Calculated properties

Within DFT (PBEsol), Tl2ClBr (P4/mmm, No. 123) is found to have an atomic volume of 33.5 Å3/atom. AgPO2H2 (C2/m, No. 12) was studied in PBE+D4, where its atomic volume equals 13.3 Å3/atom. Within SevenNet-0 (machine-learned potential), Cr2MoN3 (P-3m1) is found to have an atomic volume of 9.1 Å3/atom. yttrium scandium antimonide (YScSb4) (Amm2, No. 38) (-3.6% (100) biaxial strain) was studied in optB88-vdW, where its atomic volume equals 26.0 Å3/atom. Within r2SCAN+D3(BJ), Na2Ag2SeTe (P4mm, No. 99) is found to have an atomic volume of 22.9 Å3/atom. barium zirconium lead oxide (Ba2ZrPbO6) (Fm-3m, No. 225) (-0.75% (111) biaxial strain) was studied in r2SCAN meta-GGA, where its atomic volume equals 15.2 Å3/atom. As measured, unstrained BeO (P63mc) has a volume of 6.90 Å³/atom (diffraction). Within DFT (PBEsol), wurtzite BeO (+0.5% (0001) biaxial strain) is found to have an atomic volume of 6.9 Å3/atom. As measured, unstrained Bi2O2Se (I4/mmm) has a volume of 18.49 Å³/atom (diffraction). Bi2O2Se (I4/mmm, No. 139) (under uniaxial strain of -1.5% in the [001] direction) was studied in PBE+D3(BJ), where its atomic volume equals 18.7 Å3/atom.